inverse spinel magnesium ferrite in P4122, No. 91
functional: DFT-r2SCAN
shear modulus: 82 GPa
Young's modulus: 215 GPa
experimental value: MgFe2O4 (alloy, Fd-3m): shear modulus 80.1 GPa (ultrasonics at 300 MPa)